Simulation summary

With GGA-PBEsol, we obtain for Sc$_{2}$TiNbGe$_{2}$ [P$\bar{4}$m2, No. 115] a bulk elastic modulus of 114 GPa. Calculations on Ca6AgAuSn4 [I4/mmm] with GGA-PBEsol yield a bulk elastic modulus of 45 GPa. With GGA-PBEsol, we obtain for ordered Ge$_{0.25}$Sn$_{0.5}$Si$_{0.25}$O$_{2}$ [Cmm2, No. 35] a bulk elastic modulus of 218 GPa. Calculations on CaAl2C2 [P-3m1] with PET-OMAD-S (machine-learned potential) yield a bulk elastic modulus of 125 GPa. Calculations on Cd6S3Se2Te [P3m1] with MACE-MPA-0 (machine-learned potential) yield a bulk elastic modulus of 42 GPa. With GGA-PBEsol, we obtain for NaCl-type YP a bulk elastic modulus of 91 GPa. Calculations on Ti$_{3}$Ru [Cmcm, No. 63] with GGA-PBEsol yield a bulk elastic modulus of 160 GPa. With PET-OMAD-S (machine-learned potential), we obtain for HfV$_{2}$In$_{4}$ [I4/mmm, No. 139] (remark: doubtful: the cell is unstable against strain in DFT) a bulk elastic modulus of 115 GPa. With GGA-PBEsol, we obtain for Ga$_{2}$AlPAs$_{2}$ [P3m1, No. 156] a bulk elastic modulus of 75 GPa. Calculations on Li$_{2}$TlAsI$_{6}$ [R$\bar{3}$, No. 148] with HSE yield a bulk elastic modulus of 11 GPa. With PET-OMAD-S (machine-learned potential), we obtain for W2FeB2 [Immm] a bulk elastic modulus of 323 GPa. Calculations on TaCuRhZn [I$\bar{4}$m2, No. 119] with SevenNet-l3i5 (machine-learned potential) yield a bulk elastic modulus of 181 GPa. With Stillinger-Weber (force field), we obtain for ordered Cd$_{0.6}$Zn$_{0.2}$Hg$_{0.2}$Se$_{0.8}$Te$_{0.2}$ [Cm, No. 8] a bulk elastic modulus of 54 GPa. With PET-OMat-S (machine-learned potential), we obtain for Cs$_{2}$PuBr$_{6}$ [P$\bar{3}$m1, No. 164] a bulk elastic modulus of 7 GPa. With SevenNet-l3i5 (machine-learned potential), we obtain for Rb$_{5}$KO$_{2}$Te [P4/mmm, No. 123] a bulk elastic modulus of 14 GPa. With GGA-PBEsol, we obtain for PdIn$_{2}$ [P4/mmm, No. 123] a bulk elastic modulus of 81 GPa. When MoP2 (Cmc21) is measured, the bulk modulus is 238 GPa (equation-of-state fit to compression data). Calculations on MoP2 [C2/m] with PET-OMAD-S (machine-learned potential) yield a bulk elastic modulus of 179 GPa. Calculations on WZrC2 [P-6] with GGA-PBEsol yield a bulk elastic modulus of 265 GPa. With GGA-PBEsol, we obtain for CaPbSSe [R3m, No. 160] a bulk elastic modulus of 56 GPa. Calculations on V$_{4}$CN [C2/m, No. 12] with PET-OMat-S (machine-learned potential) yield a bulk elastic modulus of 225 GPa. Calculations on ordered Cs$_{0.5}$Rb$_{0.5}$ZnBi [P$\bar{3}$m1, No. 164] with GGA-PBEsol yield a bulk elastic modulus of 23 GPa. With MACE-MPA-0 (machine-learned potential), we obtain for KBa2AgBr6 [R3] a bulk elastic modulus of 19 GPa. Calculations on CsCu2VS4 [Ama2] with GGA-PBEsol yield a bulk elastic modulus of 25 GPa. Calculations on B2AsP [P-4m2] with PET-OMAD-S (machine-learned potential) yield a bulk elastic modulus of 145 GPa.